First-principles data

| Compound | Space group | Case | Method | Remark | Result | experimental value |
|---|---|---|---|---|---|---|
| In2SnGeTe4 | P2/m | - | HISS | - | density of states within about 0.4 eV of the Fermi level 0.334 states/eV per atom | - |
| Ca3RhZn3 | P-1 | neutral Ca vacancy (7-fold site), 28-atom cell | HSE06 | - | density of states within about 0.4 eV of the Fermi level 0.432 states/eV per atom | - |
| PbSn4Se5 | C2/m | (1 0 0) surface plane, d_slab = 6.1 Å | LDA | doubtful: the cells may differ in a second way, such as a distortion that only some of them made, so their differences needn't come from the stated change | electron affinity 4.46 eV | - |
| BaAuP | P63/mmc | Sn substituting for P, 25% Sn | PBEsol | - | density of states within about 0.4 eV of the Fermi level 0.273 states/eV per atom | - |
| Sr2Au4AgZn3 | C222 | Ni(Zn) defect (5-fold site), site fraction 1/9 | PBEsol | - | substitution energy 0.71 eV | - |
| Sc2PdCu2 | P4/mbm | (100) surface, 13.7 Å film | HSEsol | - | calculated band gap 0.00 eV | - |
| wurtzite-derived BeSiN2 | - | neutral Be(Si) defect, 32 atoms/cell | r2SCAN | doubtful: the moment doesn't fit the electron count, so bands are partly filled on this k-mesh | net spin moment of the cell 0.830 μB; largest spin moment on one atom 0.443 μB | - |
| Co4Pd3 | Immm | (1 0 0) surface plane, d_slab = 3.9 Å | PBEsol | - | density of states within about 0.2 eV of the Fermi level 1.029 states/eV per atom; spin polarisation near the Fermi level -61.55 %; largest spin moment on one atom 2.021 μB | - |
| CrIr2Rh | I4/mmm | (1 0 0) surface plane, d_slab = 5.7 Å | LDA | - | calculated band gap 0.00 eV | - |
| In2TeSe | P6_3mc | free-standing 2D crystal, 2-layer stack | GW (G0W0@r²SCAN) | - | calculated smallest direct gap 1.959 eV | - |
| Ta2Rh2In | - | (001) film, about 8 Å thick (on the ordered crystal's own axes), with Nb for the outermost Ta | r2SCAN | - | density of states within about 0.2 eV of the Fermi level 1.005 states/eV per atom | - |
| Ge5Si2C | Cm | neutral Si(C) defect, 32 atoms/cell | GAM | - | density of states within about 0.4 eV of the Fermi level 0.032 states/eV per atom | - |
| Cu4MnTe2Se2 | C2 | - | PBEsol | - | formation energy -0.12 eV/atom | - |
| LaRu2GeP | I4mm | (1 0 0) surface plane, d_slab = 8.3 Å | PBEsol | - | surface energy 1.89 J/m2 | - |
| Si4CGe3 | I-42m | (1 0 0) surface plane, d_slab = 7.9 Å | HSE06 | - | calculated band gap 0.26 eV | - |
| inverse Heusler Fe2CoGe | - | Mn(Co) defect, site fraction 1/8 | r2SCAN | - | density of states within about 0.4 eV of the Fermi level 0.612 states/eV per atom; spin polarisation near the Fermi level -31.42 %; net spin moment of the cell 48.37 μB; largest spin moment on one atom 3.003 μB | - |
| SrPdSi3 | I4mm | As substituting for Si (5-fold site), 1 in 27 | PBEsol | - | density of states within about 0.4 eV of the Fermi level 0.322 states/eV per atom | - |
| KF | Pm-3m | - | PBEsol | - | formation energy -2.63 eV/atom | KF (Fm-3m): formation enthalpy -568.7 kJ/mol (298 K, thermochemical table) |
| rock-salt SrPo | - | - | PBEsol+D3 | - | volume 37.6 Å³/atom | volume 39.23 Å³/atom (diffraction) |
| La4Al3InO4 | I4mm | - | PBEsol | - | volume 22.1 Å³/atom | - |
| CaAg2GeS4 | I222 | (1 0 0) surface plane, d_slab = 6.8 Å | rev-vdW-DF2 | doubtful: it includes the strain energy of another functional's geometry | surface energy 0.34 J/m2 | - |
| WMo3S4Se4 | Imm2 | - | vdW-DF2 | - | calculated widest gap near the Fermi level 0.799 eV; calculated gap between filled and empty levels 0.799 eV | - |
| MgZn2Se2Te | Imm2 | - | PET-OMat-S (machine-learned potential) | - | volume 26.8 Å³/atom | - |
| Fe8Zn | I4/mmm | - | r2SCAN | - | volume 11.9 Å³/atom | - |